First-principles data

With r²SCAN, we obtain for Cu2Y4Te3 (P-3m1) a shear modulus G of 25 GPa and a modulus of elasticity of 67 GPa. With r²SCAN, we obtain for Zn4O9As2 (P21/c) a shear modulus G of 40 GPa and a modulus of elasticity of 107 GPa. Calculations on HgTiO3 (mercury titanate) (R-3c) with r2SCAN+U yield a shear modulus G of 88 GPa and a modulus of elasticity of 230 GPa. Calculations on Ba5W4O15 (P-3m1) with r2SCAN+rVV10 yield a shear modulus G of 77 GPa and a modulus of elasticity of 198 GPa. Calculations on Cs3K3Ba4Ta2O12 (F222) with r2SCAN+rVV10 yield a shear modulus G of 32 GPa and a modulus of elasticity of 83 GPa. With r2SCAN+rVV10, we obtain for CsRbAuTl2In4 (P4/nmm) a shear modulus G of 11 GPa and a modulus of elasticity of 28 GPa. Calculations on Ge3SeS2 (Pnma) with r2SCAN+rVV10 yield a shear modulus G of 22 GPa and a modulus of elasticity of 53 GPa. Calculations on Pd6Si2As (P-62m) with r²SCAN yield a shear modulus G of 39 GPa and a modulus of elasticity of 109 GPa. With r2SCAN+rVV10, we obtain for Al2SbAs (P63mc) a shear modulus G of 37 GPa and a modulus of elasticity of 93 GPa. Calculations on Nb8Ba5TlKO26 (Cm) with r²SCAN yield a shear modulus G of 25 GPa and a modulus of elasticity of 67 GPa. Calculations on Cs2PtI6 (cesium hexaiodoplatinate) (Fm-3m) with r²SCAN yield a shear modulus G of 6 GPa and a modulus of elasticity of 15 GPa. With r2SCAN+rVV10, we obtain for ZrSi3S8 (P21) a shear modulus G of 12 GPa and a modulus of elasticity of 30 GPa. Calculations on MnF2 (manganese difluoride) (Pca21) with r2SCAN+U yield a shear modulus G of 39 GPa and a modulus of elasticity of 103 GPa. Experiment gives MnF2 (P42/mnm) a shear modulus of 30 GPa (single crystal, Voigt-Reuss-Hill average of measured single-crystal constants). With r²SCAN, we obtain for WTa6TiP8 (Cmm2) a shear modulus G of 127 GPa and a modulus of elasticity of 317 GPa. Calculations on ZrSc3C3 (I4132) with GGA-PBEsol yield a shear modulus G of 91 GPa and a modulus of elasticity of 220 GPa. With r²SCAN, we obtain for Al39Ti19Hf2 (Pmmm) a shear modulus G of 87 GPa and a modulus of elasticity of 210 GPa.